Simulation summary

trigonal zirconium(IV) telluride (P-3m1, #164), +1% biaxial strain parallel to (0001) by PBE+D3(BJ) -> atomic volume 28.5 Å³/atom
Ag3AsS3 (R3c), -1.2% biaxial strain in the (0001) plane by DFT-r2SCAN -> atomic volume 21.6 Å³/atom; vs experimental value: unstrained Ag3AsS3 (R3c): volume = 20.85 Å³/atom (63 K, diffraction)
CdSn3O4 (P4/mmm) by DFT-PBE -> atomic volume 16.3 Å³/atom
orthorhombic copper gallium disulfide (Ama2, #40) by LAK (remark: doubtful: it includes the strain energy of another functional's geometry) -> heat of formation -0.76 eV per atom
monoclinic Y2GeSnO7 (Cm, #8), -1.5% biaxial strain parallel to (010) by LAK (remark: doubtful: it includes the strain energy of another functional's geometry) -> total energy per atom referenced to zero strain 3.980 meV per atom
AuTlSeTe (P3m1), at 2 GPa by DFT-PBE (remark: doubtful) -> average DOS within approximately ±0.2 eV of the Fermi level 0.314 states/eV per atom
rhombohedral GaIn3P4 (R3m, #160), +2% strain applied along the [0001] axis by DFT (LDA) (remark: doubtful: the gap is so narrow that the bands may be crossed or inverted) -> calculated E_gap 0.07 eV; vs experimental value: In0.75Ga0.25P (P63mc): band gap = 1.6 eV (nanostructure, 10 K, photoluminescence assigned to band-to-band emission)
trigonal SnHfS4 (P-3m1, #164) by rev-vdW-DF2 -> calculated min. direct gap 1.604 eV